Simulation summary

[DFT-r2SCAN] YInSTe [R3m, rhombohedral] (remark: doubtful: two programs disagree under PBEsol): direction-averaged lattice contribution to the thermal conductivity at 300 K = 1.340 W/(m K), phonon thermal conductivity κ_ph in the plane normal to c at 300 K = 1.638 W/(m K), Tr(κ_L)/3 at 300 K with zero isotopic mass variance = 1.346 W/(m K)
[PET-OMat-S (machine-learned potential)] In5AlSb6 [P-4m2, tetragonal]: direction-averaged lattice contribution to the thermal conductivity at 300 K = 7.832 W/(m K), phonon thermal conductivity κ_ph in the plane normal to c at 300 K = 8.354 W/(m K), lattice contribution to the c-axis thermal conductivity at 300 K = 6.788 W/(m K), Tr(κ_L)/3 at 300 K with zero isotopic mass variance = 7.869 W/(m K)
[PET-OMAD-S (machine-learned potential)] baddeleyite-type hafnia, +2% uniaxial deformation along [001]: direction-averaged lattice contribution to the thermal conductivity at 300 K = 10.64 W/(m K), Tr(κ_L)/3 at 300 K with zero isotopic mass variance = 10.67 W/(m K) [experimental value: unstrained HfO2 (monoclinic, P21/c): thermal conductivity = 1.14 W/(m K)]
[PET-OMat-S (machine-learned potential)] TiSiC2 [P-4m2, tetragonal], 5 GPa: direction-averaged lattice contribution to the thermal conductivity at 300 K = 63.94 W/(m K), phonon thermal conductivity κ_ph in the plane normal to c at 300 K = 78.94 W/(m K), lattice contribution to the c-axis thermal conductivity at 300 K = 33.95 W/(m K), Tr(κ_L)/3 at 300 K with zero isotopic mass variance = 68.15 W/(m K)
[PET-MAD-S 1.6 (machine-learned potential)] Mg5ZnO6 [P4/mmm, tetragonal], biaxial ε_∥ = +1%, (001) plane: direction-averaged lattice contribution to the thermal conductivity at 300 K = 17.21 W/(m K), phonon thermal conductivity κ_ph in the plane normal to c at 300 K = 19.17 W/(m K), lattice contribution to the c-axis thermal conductivity at 300 K = 13.30 W/(m K), Tr(κ_L)/3 at 300 K with zero isotopic mass variance = 18.00 W/(m K)
[PET-OMAD-S (machine-learned potential)] 8H-zinc sulphide [P63mc, hexagonal], 12 GPa: direction-averaged lattice contribution to the thermal conductivity at 300 K = 19.04 W/(m K), phonon thermal conductivity κ_ph in the plane normal to c at 300 K = 20.07 W/(m K), lattice contribution to the c-axis thermal conductivity at 300 K = 16.99 W/(m K), Tr(κ_L)/3 at 300 K with zero isotopic mass variance = 21.42 W/(m K) [experimental value: ZnS (cubic, F-43m): thermal conductivity = 27 W/(m K) (single crystal, undoped); ZnS (phase not stated) at ambient pressure: thermal conductivity = 27 W/(m K) (grade ZnS(m)); ZnS (wurtzite, P63mc) at ambient pressure: thermal conductivity = 27 W/(m K) (in the basal plane)]
[PET-OMAD-S (machine-learned potential)] zincblende beryllium telluride: direction-averaged lattice contribution to the thermal conductivity at 300 K = 89.58 W/(m K), Tr(κ_L)/3 at 300 K with zero isotopic mass variance = 173.9 W/(m K)
[PET-OMat-S (machine-learned potential)] gamma-germanium(IV) nitride: direction-averaged lattice contribution to the thermal conductivity at 300 K = 39.49 W/(m K), Tr(κ_L)/3 at 300 K with zero isotopic mass variance = 42.83 W/(m K)
[PET-MAD-S 1.6 (machine-learned potential)] zinc germanium arsenide [R3m, rhombohedral] (remark: metallic, and in good metals electrons carry most of the heat; the lattice part leaves out scattering by electrons, so may be too high): direction-averaged lattice contribution to the thermal conductivity at 300 K = 18.52 W/(m K), phonon thermal conductivity κ_ph in the plane normal to c at 300 K = 21.20 W/(m K), lattice contribution to the c-axis thermal conductivity at 300 K = 13.14 W/(m K), Tr(κ_L)/3 at 300 K with zero isotopic mass variance = 19.15 W/(m K) [experimental value: ZnGeAs2 (I-42d): thermal conductivity = 11 W/(m K) (300 K), thermal conductivity = 10.5 W/(m K) (298 K)]
[DFT-r2SCAN] zinc silicon nitride [R3m, rhombohedral], 6 GPa: direction-averaged lattice contribution to the thermal conductivity at 300 K = 69.52 W/(m K), phonon thermal conductivity κ_ph in the plane normal to c at 300 K = 78.07 W/(m K), lattice contribution to the c-axis thermal conductivity at 300 K = 52.41 W/(m K), Tr(κ_L)/3 at 300 K with zero isotopic mass variance = 82.56 W/(m K)
[DFT-r2SCAN] LiNbO2 [P63/mmc], +0.8% biaxial strain in the (11-20) plane: direction-averaged lattice contribution to the thermal conductivity at 300 K = 18.52 W/(m K), phonon thermal conductivity κ_ph in the plane normal to c at 300 K = 25.38 W/(m K), lattice contribution to the c-axis thermal conductivity at 300 K = 4.796 W/(m K), Tr(κ_L)/3 at 300 K with zero isotopic mass variance = 18.87 W/(m K)
[PET-OMat-S (machine-learned potential)] Cd3ZnS4 [P3m1]: direction-averaged lattice contribution to the thermal conductivity at 300 K = 7.823 W/(m K), phonon thermal conductivity κ_ph in the plane normal to c at 300 K = 7.699 W/(m K), lattice contribution to the c-axis thermal conductivity at 300 K = 8.069 W/(m K), Tr(κ_L)/3 at 300 K with zero isotopic mass variance = 8.111 W/(m K)
[PET-OMAD-S (machine-learned potential)] boron nitride [F-43m, cubic], biaxial ε_∥ = -1%, (111) plane: direction-averaged lattice contribution to the thermal conductivity at 300 K = 899.5 W/(m K), phonon thermal conductivity κ_ph in the plane normal to c at 300 K = 903.4 W/(m K), lattice contribution to the c-axis thermal conductivity at 300 K = 891.7 W/(m K), Tr(κ_L)/3 at 300 K with zero isotopic mass variance = 1688 W/(m K) [experimental value: unstrained BN (cubic, F-43m): thermal conductivity = 6 W/(cm K) (polycrystal), thermal conductivity = 6 W/(cm K), or 600 W/(m K) (300 K); unstrained BN (zincblende, F-43m): thermal conductivity = 7.4 W/(cm K)]
[PET-OMat-S (machine-learned potential)] ordered Mg0.25Zn0.75O [P-4m2, tetragonal], biaxial ε_∥ = +3%, (001) plane: direction-averaged lattice contribution to the thermal conductivity at 300 K = 24.95 W/(m K), phonon thermal conductivity κ_ph in the plane normal to c at 300 K = 26.22 W/(m K), lattice contribution to the c-axis thermal conductivity at 300 K = 22.41 W/(m K), Tr(κ_L)/3 at 300 K with zero isotopic mass variance = 26.37 W/(m K)
[DFT-r2SCAN] germania [I41/amd, tetragonal]: direction-averaged lattice contribution to the thermal conductivity at 300 K = 36.72 W/(m K), phonon thermal conductivity κ_ph in the plane normal to c at 300 K = 37.62 W/(m K), lattice contribution to the c-axis thermal conductivity at 300 K = 34.92 W/(m K), Tr(κ_L)/3 at 300 K with zero isotopic mass variance = 37.95 W/(m K) [experimental value: GeO2 (P42/mnm): thermal conductivity = 52.9 W/(m K) (film, 1100 nm, along c, 300 K, time-domain thermoreflectance)]
[PET-MAD-S 1.6 (machine-learned potential)] pyrite-type platinum diphosphide [Pa-3, cubic]: direction-averaged lattice contribution to the thermal conductivity at 300 K = 47.29 W/(m K), Tr(κ_L)/3 at 300 K with zero isotopic mass variance = 48.75 W/(m K) [experimental value: thermal conductivity = 0.26 W/(cm K) (polycrystal, 300 K, hot-pressed)]
[PET-OMAD-S (machine-learned potential)] KBiO2 [C2/c, monoclinic]: direction-averaged lattice contribution to the thermal conductivity at 300 K = 1.745 W/(m K), Tr(κ_L)/3 at 300 K with zero isotopic mass variance = 1.747 W/(m K)
[DFT-PBEsol] BeZn2O3 [Cmc21, orthorhombic]: direction-averaged lattice contribution to the thermal conductivity at 300 K = 19.42 W/(m K), Tr(κ_L)/3 at 300 K with zero isotopic mass variance = 20.61 W/(m K)
[PET-OMat-S+D3(BJ) (machine-learned potential)] SrNbSbO6 [P312]: direction-averaged lattice contribution to the thermal conductivity at 300 K = 4.520 W/(m K), phonon thermal conductivity κ_ph in the plane normal to c at 300 K = 5.049 W/(m K), lattice contribution to the c-axis thermal conductivity at 300 K = 3.462 W/(m K), Tr(κ_L)/3 at 300 K with zero isotopic mass variance = 4.528 W/(m K)
[DFT-PBEsol] wurtzite AlN [P63mc]: direction-averaged lattice contribution to the thermal conductivity at 300 K = 309.0 W/(m K), phonon thermal conductivity κ_ph in the plane normal to c at 300 K = 319.3 W/(m K), lattice contribution to the c-axis thermal conductivity at 300 K = 288.4 W/(m K), Tr(κ_L)/3 at 300 K with zero isotopic mass variance = 309.4 W/(m K) [experimental value: thermal conductivity = 285 W/(m K) (300 K), thermal conductivity = 180 W/(m K) (wurtzite, ceramic), thermal conductivity = 170 W/(m K) (manufacturer's data)]
[PET-OMAD-S (machine-learned potential)] ordered Ba0.5Sr0.5Te [P4/mmm, tetragonal], 3 GPa: direction-averaged lattice contribution to the thermal conductivity at 300 K = 8.676 W/(m K), phonon thermal conductivity κ_ph in the plane normal to c at 300 K = 9.181 W/(m K), lattice contribution to the c-axis thermal conductivity at 300 K = 7.668 W/(m K), Tr(κ_L)/3 at 300 K with zero isotopic mass variance = 8.829 W/(m K)
[r2SCAN+rVV10] 2H-MoTe2 [P63/mmc]: direction-averaged lattice contribution to the thermal conductivity at 300 K = 18.59 W/(m K), phonon thermal conductivity κ_ph in the plane normal to c at 300 K = 26.64 W/(m K), Tr(κ_L)/3 at 300 K with zero isotopic mass variance = 19.92 W/(m K) [experimental value: thermal conductivity = 2.5 W/(m K) (single crystal, along c, 300 K, TDTR), thermal conductivity = 19 W/(m K) (single crystal, in the basal plane, 300 K, beam-offset TDTR)]
[PET-OMat-S (machine-learned potential)] ordered Si0.125Ge0.875 [Pmm2, orthorhombic]: direction-averaged lattice contribution to the thermal conductivity at 300 K = 34.47 W/(m K), Tr(κ_L)/3 at 300 K with zero isotopic mass variance = 38.22 W/(m K)
[DFT-r2SCAN] indium(III) antimonide, 1 GPa: direction-averaged lattice contribution to the thermal conductivity at 300 K = 16.92 W/(m K), Tr(κ_L)/3 at 300 K with zero isotopic mass variance = 17.05 W/(m K) [experimental value: InSb (zincblende, F-43m) at ambient pressure: thermal conductivity = 18 W/(m K) (298 K)]
[PET-OMat-S+D3(BJ) (machine-learned potential)] CuAu-ordered GaP0.5As0.5: direction-averaged lattice contribution to the thermal conductivity at 300 K = 35.49 W/(m K), phonon thermal conductivity κ_ph in the plane normal to c at 300 K = 37.01 W/(m K), lattice contribution to the c-axis thermal conductivity at 300 K = 32.44 W/(m K), Tr(κ_L)/3 at 300 K with zero isotopic mass variance = 36.31 W/(m K) [experimental value: GaP0.5As0.5 (alloy, F-43m): thermal conductivity = 0.14 W/(cm K) (polycrystal, 273 K, Te-, Se- or Si-doped, n = 2-4e18 cm-3)]
[PET-OMAD-S+D3(BJ) (machine-learned potential)] Mg2SSe [I-42d], -2% biaxial strain in the (001) plane: direction-averaged lattice contribution to the thermal conductivity at 300 K = 6.849 W/(m K), phonon thermal conductivity κ_ph in the plane normal to c at 300 K = 6.942 W/(m K), lattice contribution to the c-axis thermal conductivity at 300 K = 6.664 W/(m K), Tr(κ_L)/3 at 300 K with zero isotopic mass variance = 7.052 W/(m K)
[DFT-r2SCAN] anatase (titania): direction-averaged lattice contribution to the thermal conductivity at 300 K = 11.46 W/(m K), phonon thermal conductivity κ_ph in the plane normal to c at 300 K = 13.68 W/(m K), Tr(κ_L)/3 at 300 K with zero isotopic mass variance = 11.50 W/(m K) [experimental value: TiO2 (I41/amd): thermal conductivity = 13.9 W/(m K) (film, 345 nm, in the basal plane, 295 K, beam-offset time-domain thermoreflectance); TiO2 (anatase, I41/amd): thermal conductivity = 5.7 W/(m K) (300 nm polycrystalline sputtered film, through-thickness, electrical conductivity below 3 S/m, pulsed light heating thermoreflectance)]
[DFT-PBEsol] Hg2Zn4Se3Te3 [P3m1] (remark: doubtful): direction-averaged lattice contribution to the thermal conductivity at 300 K = 1.378 W/(m K), phonon thermal conductivity κ_ph in the plane normal to c at 300 K = 1.742 W/(m K), lattice contribution to the c-axis thermal conductivity at 300 K = 0.651 W/(m K), Tr(κ_L)/3 at 300 K with zero isotopic mass variance = 1.397 W/(m K)
[DFT-r2SCAN] wurtzite magnesium selenide: direction-averaged lattice contribution to the thermal conductivity at 300 K = 24.84 W/(m K), phonon thermal conductivity κ_ph in the plane normal to c at 300 K = 23.55 W/(m K), lattice contribution to the c-axis thermal conductivity at 300 K = 27.44 W/(m K), Tr(κ_L)/3 at 300 K with zero isotopic mass variance = 27.48 W/(m K)
[PET-MAD-S 1.6 (machine-learned potential)] 4H-silicon carbide [P63mc, hexagonal], biaxial ε_∥ = +1%, (10-10) plane: direction-averaged lattice contribution to the thermal conductivity at 300 K = 355.9 W/(m K), phonon thermal conductivity κ_ph in the plane normal to c at 300 K = 377.8 W/(m K), lattice contribution to the c-axis thermal conductivity at 300 K = 312.2 W/(m K), Tr(κ_L)/3 at 300 K with zero isotopic mass variance = 388.6 W/(m K) [experimental value: SiC (4H, P63mc): thermal conductivity = 4.8 W/(cm K) (single crystal, 5e+15 carriers per cm³, in the basal plane, 298 K, n-type, steady-state temperature difference); unstrained SiC (4H, P63mc): thermal conductivity = 5 W/(cm K), thermal conductivity = 345 W/(m K) (single crystal, along c, 300 K, semi-insulating)]
[PET-MAD-S 1.6 (machine-learned potential)] AlB2N3 [Cmc21, orthorhombic], 12 GPa: direction-averaged lattice contribution to the thermal conductivity at 300 K = 131.4 W/(m K), Tr(κ_L)/3 at 300 K with zero isotopic mass variance = 136.8 W/(m K)
[PET-OMAD-S+D3(BJ) (machine-learned potential)] Cd3MgS3Se [P3m1]: direction-averaged lattice contribution to the thermal conductivity at 300 K = 4.884 W/(m K), phonon thermal conductivity κ_ph in the plane normal to c at 300 K = 5.735 W/(m K), lattice contribution to the c-axis thermal conductivity at 300 K = 3.181 W/(m K), Tr(κ_L)/3 at 300 K with zero isotopic mass variance = 5.011 W/(m K)